DFT results

Task: estimate the r²SCAN+rVV10 result for HgBrCl in Pnma.
Answer: elastic shear modulus 5 GPa and Young's modulus 13 GPa

Task: estimate the r²SCAN+rVV10 result for AuHg2Sn in Cmce.
Answer: V/N 24 A^3/atom

Task: estimate the r²SCAN result for Zr2Mn3Si in P63/mmc.
Answer: K$_{0}$ 87 GPa

Q: What does r²SCAN+rVV10 give for B$_{9}$C$_{2}$N$_{9}$ in P$\bar{6}$m2?
A: The ΔE$_{f}$ is -1.3 eV/atom.

Q: What does r²SCAN+rVV10 give for ScTiSb in Pnma?
A: The elastic shear modulus is 54 GPa and the Young's modulus is 136 GPa.

Task: estimate the HSE06 result for CaLuHfN$_{3}$ in P3$_{1}$12.
Answer: computed E$_{gap}$ 1.4 eV

Q: What does G0W0 with the Bethe-Salpeter equation (from r²SCAN) give for LaTiSbO$_{6}$ in P312?
A: The lowest G₀W₀-BSE excitation energy at Q = 0 is 4.55 eV and the computed exciton binding energy included in the optical gap is 0.84 eV.

Q: What does r²SCAN give for Cs$_{2}$ZnHfS$_{4}$ in Fddd?
A: The density ρ is 4.02 g cm⁻³, the decomposition energy (negative if stable) is 39 meV/atom and the crystal binding energy relative to isolated atoms is 4.16 eV/atom.

Task: estimate the r²SCAN result for Ta$_{3}$VP$_{4}$ in Pmm2.
Answer: elastic shear modulus 124 GPa and Young's modulus 310 GPa

Task: estimate the r²SCAN+rVV10 result for Ga$_{6}$AlAs$_{4}$Te$_{4}$ in F$\bar{4}$3m.
Answer: density ρ 5.31 g cm⁻³, decomposition energy (negative if stable) 73 meV/atom, crystal binding energy relative to isolated atoms 3.32 eV/atom and N(E$_{F}$) 0.24 per eV per atom

Q: What does r²SCAN+rVV10 give for Sn2O3 in Pca21?
A: The V/N is 15 A^3/atom.

Experiment gives Sr2Ta2O7 (Cmc21) a volume of 13.84 Å³/atom (diffraction).
Q: What does r²SCAN give for Sr2Ta2O7 in Cmc21?
A: The V/N is 14 A^3/atom.

Task: estimate the r²SCAN result for the (10-10) surface of MnCoSb2 in P-3m1.
Answer: work function φ 4.7 eV

Q: What does r²SCAN give for the (01-12) surface of TiMo5HTe8 in P31?
A: The specific surface energy is 0.4 J/m^2.

Task: estimate the r²SCAN+rVV10 result for (C$_{6}$H$_{10}$N$_{2}$)Br$_{2}$ in P$\bar{1}$.
Answer: density ρ 2.15 g cm⁻³, decomposition energy (negative if stable) 145 meV/atom and crystal binding energy relative to isolated atoms 4.35 eV/atom

Q: What does r²SCAN give for NiCu$_{4}$Ge(001) surface in P4/nmm?
A: The specific surface energy is 1.3 J/m^2.

Task: estimate the r²SCAN result for Ba$_{2}$Sr$_{3}$NiCu$_{4}$(010) surface in Cmcm.
Answer: specific surface energy 0.3 J/m^2

Q: What does r²SCAN give for Sc$_{5}$Hf$_{6}$N$_{12}$ in C2/m?
A: The elastic shear modulus is 171 GPa and the Young's modulus is 413 GPa.

Q: What does r²SCAN with the RPA's correction give for a neutral Ni vacancy in Ni3Si in Pm-3m?
A: The V_Ni formation energy (RPA-corrected) is 1.45 eV.

Q: What does r²SCAN give for Tb$_{3}$Ni$_{4}$P$_{4}$(114) surface in Immm (NM calculation)?
A: The work function φ is 3.7 eV.

Q: What does r²SCAN, harmonic give for Co$_{2}$HfGe in Fm$\bar{3}$m?
A: The r2SCAN wavenumber of the lowest Γ-point optical phonon (negative when imaginary) is 182 cm-1, the r2SCAN wavenumber of the highest optical mode at Γ excluding the non-analytical term is 213 cm-1, the lowest cell-doubling phonon frequency (r2SCAN, negative if imaginary) is 95 cm-1, the largest imaginary phonon frequency (r2SCAN, given as negative, 0 if none) is 0 cm-1, the highest phonon frequency calculated with r2SCAN is 231 cm-1 and the average phonon frequency (r2SCAN) is 175 cm-1.

Task: estimate the G0W0 with spin-orbit coupling result for RbAgZrSeS2 in Cmcm.
Answer: computed E$_{gap}$ 1.5 eV

Q: What does r²SCAN give for Hf$_{15}$WO$_{32}$($\bar{2}$11) surface in P1?
A: The specific surface energy is 1.6 J/m^2.

Q: What does r²SCAN give for Ba$_{2}$ZrNbO$_{6}$ in R3?
A: The density ρ is 6.10 g cm⁻³, the decomposition energy (negative if stable) is 76 meV/atom and the crystal binding energy relative to isolated atoms is 6.60 eV/atom.